Calculated properties

Compound; Space group; Case; Theory; Remark; Result; experiment
Si; I4/mmm; -; DFT (PBEsol); -; average volume per atom 14.2 A^3/atom; Si (Fd-3m): volume 20.02 Å³/atom (298 K, diffraction)
NiTa2As; #11; -; v2-sregTM; -; density of states within about 0.2 eV of the Fermi energy 0.506 states/eV per atom; -
Al3GaN4; P3m1; -; DFT (PBEsol); without LO-TO splitting; highest phonon wavenumber at q = 0 (without LO–TO splitting) 806 cm-1; -
Ga4Bi3N; Pm-3m; -; BEEF-vdW; -; average volume per atom 24.9 A^3/atom; -
Fe8Co4PbGe3; P-43m; -; HSE06 hybrid DFT; -; average volume per atom 12.9 A^3/atom; -
lead manganese tungstate; #12; parallel spin configuration; HSE06 hybrid DFT; -; theoretical band gap E_g 1.89 eV; -
ordered Si0.1Ge0.9; #119; -; DFT (PBEsol); -; average volume per atom 22.5 A^3/atom; -
C18H18Br2N2O2; #2; pressure: 1 GPa; rVV10; without LO-TO splitting; highest phonon wavenumber at q = 0 (without LO–TO splitting) 3293 cm-1; -
PtSn2TaS8; #10; -; revTPSS; doubtful: the average over energy may be far from the value at the Fermi level itself, and can even change the other way; density of states within about 0.4 eV of the Fermi energy 0.233 states/eV per atom; -
CuIr2Zr2; #15; -; BLYP; doubtful: it includes the strain energy of another functional's geometry; ΔH_f -0.66 eV atom⁻¹; -
BaHfP2O8; P-3m1; -; r2SCAN meta-GGA; -; median ħω of optical transitions 11.97 eV; -
Hg3Pt3La2; #38; -; r2SCAN meta-GGA; -; distance from Pt to its farthest first-shell neighbor 3.140 angstrom; -